Simulation summary

rhombohedral Mn3Fe2Co2(11-20) slab (R3m), film 4.8 angstroms in thickness
functional: DFT-HSE06
computed band gap: 0.00 eV

monoclinic ScBiO4(001) slab (P2/c), film 10.6 angstroms in thickness
functional: DFT-HSE06
computed band gap: 2.19 eV

rhombohedral calcium ruthenium trioxide(11-20) slab (R-3c), film 8.2 angstroms in thickness
functional: DFT-HSE06
remark: doubtful
computed band gap: 0.96 eV
experiment: bulk CaRuO3 (Pnma): band gap = 0 eV (a metal, no gap)

MnP-type WP (Pnma), (010) surface, 8.1 Å film
functional: DFT-HSE06
computed band gap: 0.00 eV
experiment: bulk WP (Pnma): band gap = 0 eV (a metal, no gap)

NaInSe2 (R-3m)
functional: PBE0@PBE
computed band gap: 2.50 eV

tetragonal MgPt8 (I4/mmm)
functional: DFT-HSE06
computed band gap: 0.00 eV

monoclinic AgInSn3(001) slab (C2/m), film 11.6 angstroms in thickness
functional: r2SCAN+SOC
computed band gap: 0.00 eV

monoclinic BaIn3Bi2(001) slab (C2/m), film 7.9 angstroms in thickness
functional: v2-sregTM
computed band gap: 0.00 eV

rhombohedral Ru2Ni3Cu2(11-20) slab (R-3m), film 3.9 angstroms in thickness
functional: DFT-PBEsol
computed band gap: 0.00 eV

LaY4Al2, film, in (11-20) orientation,, around 8 Å in thickness, indices relative to the ordered structure's axes, outermost Al exchanged for Cd
functional: HSE12
computed band gap: 0.00 eV

cubic CuZnAs(110) slab (F-43m), film 4.1 angstroms in thickness
functional: DFT-HSE06
computed band gap: 0.83 eV

monoclinic Au3CuIn (P21/c)
functional: HISS
computed band gap: 0.00 eV

orthorhombic VCoNi2Si5(010) slab (Imm2), film 7.6 angstroms in thickness
functional: TM
computed band gap: 0.00 eV

monoclinic AgRh3Ni3Pt2 (Cm)
functional: DFT-r2SCAN
computed band gap: 0.00 eV

hexagonal Nb4AlGeC2(11-20) slab (P-6m2), film 7.9 angstroms in thickness
functional: DFT-PBEsol
computed band gap: 0.00 eV

monoclinic MgZnSnHgTe4 (C2)
functional: SG4
computed band gap: 0.65 eV

tetragonal Sc5Pd4Zn(110) slab (P4/mmm), film 4.6 angstroms in thickness
functional: DFT-r2SCAN
computed band gap: 0.00 eV

Cd2Zn3SSe4 (C2)
functional: HISS
computed band gap: 2.46 eV

orthorhombic Y2Sc2Sb3Te (Cmmm)
functional: LDA (VWN)
computed band gap: 0.00 eV

TiNb2Ru3 (P-3m1), (10-10) surface, 7.6 Å film
functional: DFT-HSE06
computed band gap: 0.00 eV

cubic HfRhNiSn(110) slab (F-43m), film 4.5 angstroms in thickness
functional: DFT-HSE06
computed band gap: 0.00 eV

monoclinic AlGaSe3 (Cc)
functional: DFT-r2SCAN
computed band gap: 2.42 eV

tetragonal Hf2Ge (I4/mcm)
functional: MS-B86bl
computed band gap: 0.00 eV
experiment: band gap = 0 eV (metallic, no gap)

orthorhombic AuSn(100) slab (Pnma), film 4.3 angstroms in thickness
functional: DFT-HSE06
computed band gap: 0.00 eV
experiment: bulk AuSn (B8_1, P63/mmc): band gap = 0 eV (a metal, no gap)